{"compound": "N2SiSr", "space_group": "P21/c", "method": "hybrid DFT (HSE06)", "computed bandgap energy [eV]": 4.2, "observed": "band gap = 4.2 eV (powder, diffuse reflectance)"}
{"compound": "Y2Ag", "space_group": "I4/mmm", "method": "DFT (r2SCAN)", "elastic shear modulus [GPa]": 27, "Young modulus [GPa]": 70}